{"formula": "Co3IrRu3", "sg": "P3m1, #156", "case": "ε_[0001] = -2%, uniaxial", "xc": "GGA-PBE", "V/N [Å³/atom]": 13}
{"formula": "α-Bi2SeO5", "case": "under biaxial strain of +1.6% in the (001) plane", "xc": "PET-OMAD-S+D3(BJ) (machine-learned potential)", "V/N [Å³/atom]": 16, "observed": "unstrained Bi2SeO5 (Aem2): volume = 15.91 Å³/atom (293 K, diffraction)"}
{"formula": "VSiC2", "sg": "P3m1, #156", "xc": "PET-MAD-S 1.6 (machine-learned potential)", "shear modulus (VRH average) [GPa]": 115.6, "Young's modulus (Voigt–Reuss–Hill average) [GPa]": 293.9, "stiffness matrix element C11 [GPa]": 386.3, "stiffness matrix element C12 [GPa]": 118.7, "stiffness matrix element C13 [GPa]": 126.8, "stiffness matrix element C33 [GPa]": 408.7}
{"formula": "wurtzite GaN", "sg": "P6_3mc, #186", "case": "under biaxial strain of -3% in the (11-20) plane", "xc": "GFN1-xTB (tight binding)", "strain energy [meV per atom]": 15.20, "average in-plane stress (tensile positive) [GPa]": -6.423}